## Bi₂CaBaS₄F₂, nanosheet
DFT (LDA) results
electron affinity (EA): 4.8 eV

## alpha-GeSe, nanosheet, 1 layer
DFT (LDA) results
electron affinity (EA): 3.7 eV
experimental value: GeSe (Pnma): electron affinity = 4.27 eV (ionisation energy less the band gap)

## chalcopyrite CuInSe2 [I-42d], (110) surface, 4.1 Å film
DFT-PBE results
electron affinity (EA): 3.9 eV
experimental value: CuInSe2 (I-42d): electron affinity = 4.58 eV

## WSeTe, neutral V_Se defect in a sheet, 36-atom cell
DFT-PBE results
remark: doubtful
electron affinity (EA): 4.1 eV

## Ge₄SSe₂Te, nanosheet
DFT-r2SCAN results
electron affinity (EA): 3.3 eV

## Sn2S3Se [Cm], sheet, 2 layers
PBE+D3 results
remark: doubtful
electron affinity (EA): 5.1 eV

## As2Se3, S substituting for Se (site 3 of 3) in a sheet, 1 in 18
DFT-HSE06 results
electron affinity (EA): 4.5 eV

## (010) ZnCd₂SeTe₂ surface [Imm2], 8.8 Å film
DFT-r2SCAN results
electron affinity (EA): 3.9 eV

## 3R-MoS2 [R3m], sheet, 3 layers
revPBE results
remark: doubtful
electron affinity (EA): 4.3 eV
experimental value: MoS2 (P63/mmc): electron affinity = 4 eV

## Sc2InGaN4 [P21/m], (010) surface, 7.9 Å film
DFT-r2SCAN results
electron affinity (EA): 3.1 eV

## InCl, (001)-oriented film, about 9 Å thick, with Au for the outermost In
DFT-HSE06 results
electron affinity (EA): 3.3 eV

## (100) TaYO₄ surface [I4̄m2], 4.0 Å film
DFT-PBE results
electron affinity (EA): 2.6 eV

## (100) α-WO₃ surface [P4/ncc], 10.5 Å film
DFT-PBEsol results
electron affinity (EA): 7.2 eV
experimental value: WO3 (P21/c): electron affinity = 6.4 eV

## (112̄0) wurtzite GaP surface [P6₃mc], 5.7 Å film
WC results
electron affinity (EA): 4.6 eV
experimental value: GaP (cubic, F-43m): electron affinity = 4 eV

## WO₂Br₂ [Pmma], nanosheet, 1 layer
DFT-PBE results
electron affinity (EA): 6.1 eV

## (110) thortveitite-type Cd₂As₂O₇ surface, 16.4 Å film
DFT-PBEsol results
electron affinity (EA): 5.4 eV